{"compound": "YScPd2", "space_group": "P4/mmm", "method": "r²SCAN", "Y 4d projected DOS at the Fermi level (states/eV per Y atom)": 0.59, "Sc 3d projected DOS at the Fermi level (states/eV per Sc atom)": 0.81, "Pd 4d projected DOS at the Fermi level (states/eV per Pd atom)": 0.18}
{"compound": "MoRhPdPt", "space_group": "P4mm", "method": "r²SCAN", "mean atoms-in-molecules (AIM) charge on Mo [e]": 0.90, "mean atoms-in-molecules (AIM) charge on Rh [e]": -0.35, "mean atoms-in-molecules (AIM) charge on Pd [e]": -0.05, "mean atoms-in-molecules (AIM) charge on Pt [e]": -0.50}
{"compound": "KTlTcCl6", "space_group": "P-31c", "method": "HSE06", "calculated smallest direct band-gap energy Eg,dir [eV]": 2.84}
{"compound": "VFe", "space_group": "Pm-3m", "method": "r²SCAN", "incompressibility [GPa]": 108, "observed": "bulk modulus 176 GPa (ultrasonic pulse-echo)"}
{"compound": "TlCaTeBr", "space_group": "R3m", "method": "r2SCAN+rVV10", "average Bader volume of Tl [Å^3]": 36.2, "average Bader volume of Ca [Å^3]": 14.6, "average Bader volume of Te [Å^3]": 44.5, "average Bader volume of Br [Å^3]": 41.7}
{"compound": "Ca2Pt3O8", "space_group": "R-3m", "method": "r²SCAN", "Pt 5d electron count per atom (filled states)": 7.6, "DOS-weighted average of E − E_VBM over occupied Pt 5d states [eV]": -4.02, "O 2p electron count per atom (filled states)": 5.0, "DOS-weighted average of E − E_VBM over occupied O 2p states [eV]": -3.94}
{"compound": "MnPa2SeS4", "space_group": "C2/m", "method": "r²SCAN", "N(EF) with SOC [per eV per atom]": 0.14}
{"compound": "EuRh2GeSi", "space_group": "I4mm", "method": "r²SCAN", "ΔHf [eV atom⁻¹]": -0.99}
{"compound": "Y3RhPt2Zn2Sn", "space_group": "Amm2", "method": "r²SCAN", "unscreened Drude plasma frequency ħω_p [eV]": 3.45, "smallest principal Drude plasma energy ħω_p [eV]": 2.64, "lowest plasmon energy [eV]": 13.64, "plasmonic quality factor −ε1/ε2 at 633 nm": 0.03, "total solar absorptance of an opaque surface [%]": 42, "VLT (10 nm film) [%]": 33}
{"compound": "Sc6PdSi2", "space_group": "P-62m", "method": "r²SCAN", "unscreened Drude plasma frequency ħω_p [eV]": 2.05, "smallest principal Drude plasma energy ħω_p [eV]": 1.15, "lowest plasmon energy [eV]": 14.26, "total solar absorptance of an opaque surface [%]": 49, "VLT (10 nm film) [%]": 32, "hyperbolic spectral bandwidth Δ(ħω) [eV]": 0.00}
{"compound": "KCaBO3", "space_group": "P63/mmc", "method": "r²SCAN", "magnitude of the Ca quadrupole coupling constant [MHz]": 1.35, "highest NQR transition frequency for Ca [MHz]": 0.290, "principal EFG component Vzz at the B site [×10²¹ V/m²]": 2.71, "B-site field-gradient asymmetry parameter": 0.00, "magnitude of the B quadrupole coupling constant [MHz]": 2.66, "highest NQR transition frequency for B [MHz]": 1.33}
{"compound": "PbHfCl6", "space_group": "P-31c", "method": "r2SCAN+rVV10", "Pb 6s electron count per atom (filled states)": 2.0, "DOS-weighted average of E − E_VBM over occupied Pb 6s states [eV]": -5.59, "Pb 6p electron count per atom (filled states)": 1.2, "Hf 5d electron count per atom (filled states)": 2.4, "Cl 3p electron count per atom (filled states)": 5.4, "DOS-weighted average of E − E_VBM over occupied Cl 3p states [eV]": -1.78}
{"compound": "La2Co2Zn15", "space_group": "R-3m", "method": "r²SCAN", "mean atoms-in-molecules (AIM) charge on La [e]": 1.40, "mean atoms-in-molecules (AIM) charge on Co [e]": -0.14, "mean atoms-in-molecules (AIM) charge on Zn [e]": -0.17}
{"compound": "Sr2La4As3N2", "space_group": "I4/mmm", "method": "r2SCAN+rVV10", "hyperbolic spectral bandwidth Δ(ħω) [eV]": 0.44, "mean ε2 over 800–2500 nm (interband only, no Drude term)": 1.0}
{"compound": "Sc4Au2ZnGa", "space_group": "R-3m", "method": "r²SCAN", "Fermi-level density of states [per eV per atom]": 0.63}
{"compound": "NaBa2CuO4", "space_group": "P4/mmm", "method": "r²SCAN", "ab-plane hole mass [m_e]": 1.5, "mh* along c [m_e]": 12}
{"compound": "Cu2GeTe3", "space_group": "P1", "method": "r2SCAN+rVV10", "average Bader volume of Cu [Å^3]": 16.7, "average Bader volume of Ge [Å^3]": 21.6, "average Bader volume of Te [Å^3]": 34.5}
{"compound": "Sr2AcNpN4", "space_group": "P2/m", "method": "r²SCAN", "E above hull [meV atom⁻¹]": 55, "atomisation energy per atom [eV atom⁻¹]": 5.05, "mass density [g cm⁻³]": 7.96, "formation energy with SOC [eV atom⁻¹]": -1.239}
{"compound": "Ca2Ni2Ge", "space_group": "C2/c", "method": "r²SCAN", "mean atomic volume [Å³/atom]": 18.9}
{"compound": "Sn3W(PO4)6", "space_group": "R3", "system": "119Sn Mössbauer spectrum", "method": "r²SCAN", "mean isomer shift δ with respect to CaSnO3 or SnO2 [mm/s]": -0.37}
{"compound": "CdSn2O2Br2", "space_group": "C2/m", "method": "r2SCAN+rVV10", "calculated smallest direct band-gap energy Eg,dir [eV]": 2.38, "calculated E_gap with SO coupling [eV]": 2.27}
{"compound": "Na3Ca3ReO8", "space_group": "R-3m", "method": "r²SCAN", "principal EFG component Vzz at the Na site [×10²¹ V/m²]": 1.16, "Na-site field-gradient asymmetry parameter": 0.69, "magnitude of the Na quadrupole coupling constant [MHz]": 2.92, "highest NQR transition frequency for Na [MHz]": 1.57, "principal EFG component Vzz at the Ca site [×10²¹ V/m²]": -6.46, "Ca-site field-gradient asymmetry parameter": 0.78}
{"compound": "MgMn4Si8O22", "space_group": "P-1", "method": "r2SCAN+U", "Si–O nearest-neighbor distance [Å]": 1.57, "Mn–O nearest-neighbor distance [Å]": 1.88, "Mg–O nearest-neighbor distance [Å]": 1.96}
{"compound": "ScCo3Ru3P4", "space_group": "P-6m2", "method": "r²SCAN", "bulk resistivity times mean free path along the axis where the product is largest [×10⁻¹⁶ Ω m²]": 60.6}